hybrid DFT (HSE06) predicts that Ho2Ge2O7 in P41212 (remark: 4f levels left out) has a theoretical band gap of 5.77 eV.
hybrid DFT (HSE06) gives Tl2AuSn3S8 in R3m a theoretical band gap of 0.00 eV.
DFT (r2SCAN) gives Al$_{3}$ZnIr$_{4}$ in Pmmm a theoretical band gap of 0.00 eV.
hybrid DFT (HSE06) gives C$_{40}$H$_{26}$Br$_{2}$ in C2 a theoretical band gap of 3.05 eV.
hybrid DFT (HSE06) predicts that IrAsTe4 in P2/m has a theoretical band gap of 0.00 eV.
hybrid DFT (HSE06) gives CrPO$_{4}$·H$_{2}$O in C2/c a theoretical band gap of 4.03 eV.
DFT (r2SCAN) gives SnGa$_{3}$Pd$_{4}$La$_{2}$ in P$\bar{4}$m2 a theoretical band gap of 0.00 eV.
hybrid DFT (HSE06) predicts that Hg$_{2}$AcF$_{8}$ in I422 has a theoretical band gap of 0.00 eV.
hybrid DFT (HSE06) predicts that TcNa$_{3}$Br$_{8}$ in C222 has a theoretical band gap of 0.00 eV.
hybrid DFT (HSE06) gives BiAsO$_{4}$ in I4$_{1}$/amd a theoretical band gap of 4.86 eV.
DFT (r2SCAN) predicts that Pt$_{8}$NiV$_{2}$ in Immm has a theoretical band gap of 0.00 eV.
hybrid DFT (HSE06) predicts that BaCuSe$_{2}$O$_{6}$ in P2$_{1}$/c has a theoretical band gap of 3.50 eV.
hybrid DFT (HSE06) gives Ti$_{5}$Cs$_{2}$O$_{11}$ in C2/m a theoretical band gap of 4.65 eV.
DFT (r2SCAN) predicts that NpCdCa$_{2}$O$_{6}$ in R3 has a theoretical band gap of 2.14 eV.
hybrid DFT (HSE06) gives HfSrS$_{3}$ in P2$_{1}$/m a theoretical band gap of 1.84 eV.
hybrid DFT (HSE06) gives LuSrIO$_{6}$ in P$\bar{3}$1c a theoretical band gap of 4.45 eV.
hybrid DFT (HSE06) predicts that MnLi$_{2}$SiSe$_{4}$ in Pmn2$_{1}$ has a theoretical band gap of 3.31 eV.
hybrid DFT (HSE06) gives ZnNaRbTe$_{2}$ in C2/c a theoretical band gap of 2.72 eV.
hybrid DFT (HSE06) predicts that KPrF4 in Pnma (remark: 4f levels left out) has a theoretical band gap of 9.42 eV.
hybrid DFT (HSE06) gives MnNaPO$_{4}$ in Cmcm a theoretical band gap of 5.07 eV. Experiment gives MnNaPO4 (Pnma) a band gap of 5.18 eV (powder, UV-vis absorption).
DFT (r2SCAN) predicts that HoP5 in P21/m (remark: 4f levels left out) has a theoretical band gap of 0.31 eV.
hybrid DFT (HSE06) gives SnFe$_{2}$Sb$_{2}$ in C2/c a theoretical band gap of 0.00 eV.
r2SCAN+rVV10 predicts that LuRb$_{2}$CsTe$_{3}$ in C2/m has a theoretical band gap of 2.51 eV.
hybrid DFT (HSE06) predicts that VMg$_{3}$O$_{4}$ in P2/c has a theoretical band gap of 3.38 eV.